Calculated properties

[r²SCAN] CdHgBi2As2 [Pm] (remark: doubtful: this method may have relaxed the cell to another structure than the given one; without LO-TO splitting): highest-frequency Γ mode without LO–TO splitting = 170 cm-1
[PET-OMat-S (machine-learned potential)] Cr2FeAl [Pmmm] (remark: without LO-TO splitting): highest-frequency Γ mode without LO–TO splitting = 408 cm-1
[r²SCAN] CdAlNO [Pmc2_1] (remark: without LO-TO splitting): highest-frequency Γ mode without LO–TO splitting = 741 cm-1
[HSE06] Li3Tl [Fm-3m], external pressure of 4.5 GPa (remark: without LO-TO splitting): highest-frequency Γ mode without LO–TO splitting = 400 cm-1
[rev-vdW-DF2] ZrSi2-type hafnium digermanide (remark: without LO-TO splitting): highest-frequency Γ mode without LO–TO splitting = 215 cm-1
[PBEsol] Cu3Zn5 [Cmmm] (remark: without LO-TO splitting): highest-frequency Γ mode without LO–TO splitting = 224 cm-1
[r²SCAN] SnFe3Ge2 [P6/mmm] (remark: without LO-TO splitting): highest-frequency Γ mode without LO–TO splitting = 300 cm-1
[r²SCAN] 2H delafossite copper(I) aluminate, -3% [1-100] uniaxial strain (remark: without LO-TO splitting): highest-frequency Γ mode without LO–TO splitting = 880 cm-1; vs experiment: unstrained CuAlO2 (rhombohedral delafossite, R-3m): highest zone-centre phonon = 767.2 cm⁻¹ (Raman spectroscopy)
[PBEsol] cubic boron arsenide, +1.5% [001] uniaxial strain (remark: without LO-TO splitting): highest-frequency Γ mode without LO–TO splitting = 685 cm-1; vs experiment: unstrained BAs (zinc blende, F-43m): highest zone-centre phonon = 697.7 cm⁻¹ (single crystal, Raman spectroscopy)
[r²SCAN] Ti3C2N [P-3m1], +2.4% [1-100] uniaxial strain (remark: without LO-TO splitting): highest-frequency Γ mode without LO–TO splitting = 693 cm-1
[PET-OMat-S (machine-learned potential)] Hg2ZnSeTe2 [Cm] (remark: without LO-TO splitting): highest-frequency Γ mode without LO–TO splitting = 191 cm-1
[PBEsol] Ir3Ni2 [C2/m] (remark: without LO-TO splitting): highest-frequency Γ mode without LO–TO splitting = 245 cm-1
[r²SCAN] WPtAgAl [F-43m] (remark: without LO-TO splitting): highest-frequency Γ mode without LO–TO splitting = 258 cm-1
[CHGNet 0.3.0 (machine-learned potential)] Ba2CuAu [P6_3/mmc], +0.75% [1-100] uniaxial strain (remark: without LO-TO splitting): highest-frequency Γ mode without LO–TO splitting = 113 cm-1
[HSE06] Ba2Zn3CdO6 [C2] (remark: without LO-TO splitting): highest-frequency Γ mode without LO–TO splitting = 592 cm-1
[SevenNet-0 (machine-learned potential)] Y3Zn2Ga [P4/mmm] (remark: without LO-TO splitting): highest-frequency Γ mode without LO–TO splitting = 121 cm-1
[r²SCAN] wurtzite CdS [P63mc] (remark: without LO-TO splitting): highest-frequency Γ mode without LO–TO splitting = 297 cm-1; vs experiment: CdS (F-43m): highest zone-centre phonon = 246 cm⁻¹ (film, 4.1 nm, 100 K, in situ resonant Raman)
[r2SCAN+D3(BJ)] Rb2ZnO2 [Ibam] (remark: without LO-TO splitting): highest-frequency Γ mode without LO–TO splitting = 486 cm-1
[PBEsol0] BaTiPb2O6 [P4mm] (remark: without LO-TO splitting): highest-frequency Γ mode without LO–TO splitting = 828 cm-1
[PBEsol] BaAu3Si [R3m] (remark: without LO-TO splitting): highest-frequency Γ mode without LO–TO splitting = 311 cm-1
[PBEsol] BaAuSn [P-6m2] (remark: doubtful: it relaxed to a cell whose proportions differ from the given one's by over 8%; without LO-TO splitting): highest-frequency Γ mode without LO–TO splitting = 136 cm-1
[HSE12s] Cu7Ag [Fm-3m] (remark: without LO-TO splitting): highest-frequency Γ mode without LO–TO splitting = 232 cm-1
[PBEsol] Te3SeO8 [C2], external pressure of 8 GPa (remark: without LO-TO splitting): highest-frequency Γ mode without LO–TO splitting = 769 cm-1
[HSE12] Zr2Fe2Al [Immm], +3% uniaxial strain along [100] (remark: without LO-TO splitting): highest-frequency Γ mode without LO–TO splitting = 326 cm-1